Simulation summary

* orthorhombic HgAt2 (Cmc2_1, No. 36): r2SCAN+D4 computed E_gap 1.58 eV
* SrCaPt3Zn (R3m): HSE06 N(E) within ~0.2 eV of EF 0.243 states/eV per atom
* tetragonal TiTaC2 (P4/mmm, No. 123): r²SCAN ab-plane ρ × λ 9.542 10⁻¹⁶ Ω m², ρλ figure of merit for c-axis transport 9.487 10⁻¹⁶ Ω m²
* tetragonal LiKS (P4/nmm, No. 129): PBEsol atomic volume 20.9 Å³/atom
* orthorhombic Mg4SSeTe2 (Amm2, No. 38): r²SCAN average electron effective mass 0.27 mₑ
* orthorhombic AuRb4I3 (Cmmm, No. 65): r²SCAN computed direct gap Eg,dir 3.644 eV
* Cs2AsNO6 (Pmm2): PBEsol (remark: doubtful: the cell and its end members may not have kept one structure) ΔH_mix relative to CsNO3 (Pmmn) and CsAsO3 (Pmmn) 22.67 meV per atom
* trigonal BaSi2 (P-3m1): PET-MAD-S 1.6 (machine-learned potential) (remark: without LO-TO splitting) highest optical phonon frequency at Γ 413 1/cm [observed: BaSi2 (orthorhombic, Pnma): highest zone-centre phonon = 486 cm⁻¹ (film, Raman microscopy)]
* MgNi2As2 (Fmmm): HSE12 atomic volume 15.1 Å³/atom
* cubic TaAlPb2O6 (Fm-3m, No. 225), ε_biax = -3% in the (001) plane: WC atomic volume 11.7 Å³/atom
* Sb6GaP4As3 (R3m), on the lattice of In6GaP4As3: r²SCAN softest optical mode frequency at q = 0 (negative if unstable) -101.4 1/cm
* trigonal BiTeF (P3m1, No. 156), under uniaxial strain of +1.6% in the [11-20] direction: r2SCAN+D3(BJ) softest optical mode frequency at q = 0 (negative if unstable) 65.88 1/cm
* tetragonal In2La3 (I4/mmm, No. 139): PBEsol atomic volume 29.7 Å³/atom
* CdSb-type zinc monoarsenide, external pressure of 12 GPa: PET-OMat-S (machine-learned potential) lattice thermal conductivity (κxx + κyy + κzz)/3 at room temperature 3.260 W m⁻¹ K⁻¹, Tr(κL)/3 at room temperature with zero isotopic mass variance 3.279 W m⁻¹ K⁻¹ [observed: ZnAs (Pbca) at ambient pressure: thermal conductivity = 2 W/(m K) (295 K, total conductivity measured at 2-400 K)]
* tetragonal Au5SiP (P4/mmm, No. 123): HSE12 computed E_gap 0.00 eV
* orthorhombic PdAgTa (Ama2, No. 40): SOGGA longitudinal wave speed cL in a polycrystal 4.703 km s⁻¹, speed of sound (shear waves, polycrystal) 2.301 km s⁻¹, ΘD (elastic) 306.8 K
* orthorhombic PtTa5 (Cmmm, No. 65): WC atomic volume 17.2 Å³/atom
* Li2TiF6 (P-31m), on the lattice of Li2HfF6: HSE06 computed direct gap Eg,dir 6.860 eV
* CaRuPb2O6 (R-3): revTPSS computed E_gap 0.00 eV
* trigonal GaCdRbBr6 (P312, No. 149): r²SCAN softest optical mode frequency at q = 0 (negative if unstable) 35.49 1/cm, average high-frequency dielectric constant 3.096, direction-averaged n(0) 1.760, birefringence (ne − no) -0.170
* monoclinic Mn3MgSeTe3 (C2, No. 5): PET-OMat-S (machine-learned potential) ΘD (elastic) 179.6 K
* tetragonal Ru5TiSi4 (P4/mmm, No. 123): optB88-vdW N(E) within ~0.2 eV of EF 0.282 states/eV per atom
* tetragonal ordered Cd0.5Zn0.5S (P-4m2, No. 115), under uniaxial strain of -0.8% in the [001] direction: HSE06 computed direct gap Eg,dir 2.389 eV
* trigonal WGa2Ba3O9 (P-3m1, No. 164): r²SCAN softest optical mode frequency at q = 0 (negative if unstable) 73.70 1/cm, lattice thermal conductivity (κxx + κyy + κzz)/3 at room temperature 2.969 W m⁻¹ K⁻¹, lattice contribution to the thermal conductivity normal to the c axis at room temperature 2.838 W m⁻¹ K⁻¹, lattice contribution to the c-axis thermal conductivity at room temperature 3.231 W m⁻¹ K⁻¹, Tr(κL)/3 at room temperature with zero isotopic mass variance 2.974 W m⁻¹ K⁻¹